First-principles data

According to r²SCAN, LuCo<sub>4</sub>Ga [F-43m, No. 216] has an atomic volume of 14 A^3/atom.
At the rev-vdW-DF2 level, ScTa<sub>2</sub>Al<sub>4</sub> [I4/mmm, No. 139] shows an atomic volume of 18 A^3/atom.
At the GGA-PBEsol level, AgAlSe<sub>2</sub> [R-3m, No. 166] shows an atomic volume of 23 A^3/atom. When AgAlSe2 (I-42d) is measured, the volume is 23.83 Å³/atom (diffraction).
According to SCAN, CaZnCN [P4/nmm, No. 129] has an atomic volume of 12 A^3/atom.
At the HSE level, Sc2AlN3 [I4/mmm] shows an atomic volume of 10 A^3/atom.
At the optB88-vdW level, orthorhombic CaF<sub>2</sub> shows an atomic volume of 13 A^3/atom. When CaF2 (Fm-3m) is measured, the volume is 13.50 Å³/atom (100 K, diffraction).
According to DFT-LDA, Be<sub>3</sub>ZnO<sub>4</sub> [I-42m, No. 121] has an atomic volume of 8 A^3/atom.
According to r²SCAN+rVV10, SrLa2SnO6 [R3] has an atomic volume of 15 A^3/atom.
According to GGA-PBEsol, CdIn<sub>2</sub>SiN<sub>4</sub> [I-42m, No. 121] has an atomic volume of 14 A^3/atom.
According to GFN1-xTB (tight binding), TiSi<sub>4</sub>C<sub>5</sub> [I-4m2, No. 119] has an atomic volume of 11 A^3/atom.
According to OFR2, Y<sub>3</sub>As<sub>2</sub>Bi [P-3m1, No. 164] (-0.8% (0001) biaxial strain) has an atomic volume of 26 A^3/atom.
At the mBEEF level, SnSe<sub>2</sub> [Fd-3m, No. 227] shows an atomic volume of 28 A^3/atom. In the lab, SnSe2 (P-3m1) shows a volume of 25.74 Å³/atom (diffraction).
According to vdW-DF-cx, MgSc3Ir2 [P4/mmm] has an atomic volume of 19 A^3/atom.
According to PET-OMAD-S (machine-learned potential), rock-salt ScS [Fm-3m] has an atomic volume of 17 A^3/atom. Measurements on it find a volume of 17.23 Å³/atom (diffraction).
According to optB88-vdW, triclinic ordered HfTe0.5Se0.5S4 [P-1] has an atomic volume of 23 A^3/atom.
According to AM05, LiHfNO [Pmmn, No. 59] has an atomic volume of 11 A^3/atom.
According to r²SCAN+rVV10, CaReBr<sub>5</sub>Cl [P1, No. 1] (remark: not the ground state) has an atomic volume of 30 A^3/atom.
At the AM05 level, BaLa<sub>2</sub>Cd [P4mm, No. 99] shows an atomic volume of 36 A^3/atom.
According to GGA-PBEsol, Pd<sub>2</sub>CuAgSn<sub>8</sub> [I4/mmm, No. 139] has an atomic volume of 23 A^3/atom.
According to vdW-DF-C09, NbRuIrCo [Pmmm, No. 47] (+1.6% (001) biaxial strain) has an atomic volume of 14 A^3/atom.
At the GAM level, monoclinic NiP2 [C2/c] (+1.5% biaxial strain in the (010) plane) shows an atomic volume of 15 A^3/atom. In the lab, unstrained NiP2 (C2/c) shows a volume of 14.50 Å³/atom (diffraction).
At the GGA-PBEsol level, CrNi2PtN [P4/mmm] shows an atomic volume of 11 A^3/atom.
At the vdW-DF2 level, LiFe<sub>2</sub>SiP [I4mm, No. 107] shows an atomic volume of 14 A^3/atom.
According to SOGGA, Ca<sub>6</sub>MgCd<sub>3</sub>In<sub>2</sub> [I4mm, No. 107] has an atomic volume of 27 A^3/atom.